[r2SCAN+U and HSE06] CaMg₁₄FeO₁₆ [Pmmm, #47]: static permittivity = 11
[r2SCAN and r2SCAN+rVV10] Al₂Se₂S [Imm2, #44]: static permittivity = 8
[r2SCAN] SrGeV₂O₈ [C2/c, #15]: static permittivity = 9
[r2SCAN] SrSn₄(PO₄)₆ [R3̄, #148]: static permittivity = 8
[r2SCAN and r2SCAN+rVV10] InTe [R-3m]: static permittivity = 11
[r2SCAN] Sr₂TmTaO₆ [P2₁/c, #14]: static permittivity = 26
[r2SCAN+U and HSE06] NaNiAsO₄ [R3̄, #148]: static permittivity = 10
[r2SCAN and r2SCAN+rVV10] Sr₃In₂P₄ [Pnnm, #58]: static permittivity = 16
[r2SCAN+U] layered LCO [R3̄m, #166]: static permittivity = 12
[r2SCAN and r2SCAN+rVV10] AsS₂ [P1̄, #2]: static permittivity = 19
[r2SCAN] Ba(N₃)₂ (barium azide) [P2₁/m, #11]: static permittivity = 7 [expt.: static permittivity 7.7]
[r2SCAN+U and PBEsol+U] spinel FeSc₂S₄: static permittivity = 17 [expt.: static permittivity 10 (polycrystal, oscillator fit to far-infrared reflectivity scaled to THz data)]